## Al2SSe2 (Cc), -1% biaxial strain in the (010) plane
r²SCAN results
longest distance from Se to its first shell of neighbours: 2.435 Å
strain normal to the (010) plane: 0.577 %

## Ta$_4$Nb$_3$ (P6/mmm, no. 191)
AM05 results
volume: 18.1 Å³ per atom

## Ba$_2$PtH$_4$ (I4/mmm, no. 139)
BLYP+D3(BJ)-ATM results
elastic constant C13: 22.50 GPa
elastic constant C33: 59.56 GPa
elastic constant C44: 6.08 GPa
Poisson's ratio (Hill average): 0.342
longitudinal speed of sound in a polycrystal: 2.901 km/s
transverse speed of sound in a polycrystal: 1.422 km/s

## TaPt$_5$ (P2/m, no. 10)
PET-OMat-S (machine-learned potential) results
highest zone-centre vibration of the computed cell: 182.0 cm⁻¹

## CaAgP (P63/mmc)
GGA-PBEsol results
remark: without LO-TO splitting
highest zone-center phonon: 273 cm⁻¹

## VNb$_2$W$_3$ (P4/mmm, no. 123)
HSE results
remark: without LO-TO splitting
highest zone-center phonon: 314 cm⁻¹

## Cs2ThBr2Cl3I (Fmm2, no. 42)
optB88-vdW results
remark: doubtful: it includes the strain energy of another functional's geometry
energy of mixing from Cs2ThBr5I and Cs2ThCl5I in the I4mm structure: 2.147 meV/atom

## Mg$_2$Co$_3$Ga (R$\bar{3}$m, no. 166), under biaxial strain of -1% in the (0001) plane
r2SCAN+rVV10 results
volume: 13.6 Å³ per atom

## Cs2AcLaS4 (P2/m)
HSE results
volume: 33.9 Å³ per atom

## HfV2Al4 (I4/mmm)
LAK results
density of states within about 0.4 eV of the Fermi level: 0.500 states/eV per atom

## NaSrCaInBr$_6$ (R3, no. 146)
MACE-MPA-0 (machine-learned potential) results
elastic constant C44: 8.69 GPa
Poisson's ratio (Hill average): 0.351
longitudinal speed of sound in a polycrystal: 2.842 km/s
transverse speed of sound in a polycrystal: 1.362 km/s
elastic Debye temperature: 137.8 K

## MoCrN (P4/nmm), on the lattice of NbCrN
r²SCAN results
remark: without LO-TO splitting
highest zone-center phonon: 526 cm⁻¹

## Ge$_2$Si$_2$C (R3m, no. 160), under biaxial strain of -1.2% in the (0001) plane
r²SCAN results
density of states within about 0.2 eV of the Fermi level: 0.117 states/eV per atom
energy relative to the unstrained cell: 3.329 meV/atom
mean in-plane stress, positive in tension: -2.522 GPa

## CH$_2$ClF (P2$_1$, no. 4), at 4 GPa
HSE06+D3 results
lattice constant a: 4.768 Å
lattice constant b: 3.779 Å
lattice constant c: 6.253 Å
density: 2.129 g/cm³
mean distance to the nearest neighbour: 1.273 Å
shortest distance from C to its first shell of neighbours: 1.081 Å
expt.: CH2ClF (P21): a = 6.768, b = 4.148, c = 5.021 Å (30 K, neutron powder diffraction, on the paper's own axes)

## Ti$_2$TaIr (P4$_2$/mmc, no. 131)
LDA results
formation energy: -0.58 eV per atom

## CaAsS$_3$ (R$\bar{3}$, no. 148)
LDA results
volume: 23.0 Å³ per atom

## VS$_2$ (R3m, no. 160), uniaxially strained by -3.6% along [1$\bar{1}$00]
r2SCAN+rVV10 results
volume: 17.3 Å³ per atom

## La2AuAl7 (P-4m2)
SCAN results
density of states within about 0.2 eV of the Fermi level: 0.254 states/eV per atom

## LaCuOTe (P4/nmm, no. 129)
DD-RSH-CAM+SOC results
computed band gap: 2.44 eV
expt.: band gap = 2.3 eV (ZrCuSiAs type, direct)

## GaIn3Sb3As (Pmm2)
optB88-vdW results
volume: 33.5 Å³ per atom

## BaPb$_3$O$_4$ (I4mm, no. 107)
HLE16 results
mean electronic relative permittivity: 4.049
long-wavelength refractive index (mean over directions): 2.012
birefringence (extraordinary less ordinary index): -0.174

## Ca$_2$V$_2$O$_7$ (P$\bar{1}$, no. 2)
HSE results
computed smallest direct gap: 4.563 eV
expt.: band gap = 2.67 eV (powder, UV-visible absorption edge)

## SO$_2$ (Pmc2$_1$, no. 26)
rVV10 results
computed band gap: 3.90 eV

## RbKBr$_2$F$_2$ (Cmcm, no. 63), under biaxial strain of +3% in the (100) plane
PBEsol+D3(BJ) results
energy relative to the unstrained cell: 8.720 meV/atom
mean in-plane stress, positive in tension: 1.821 GPa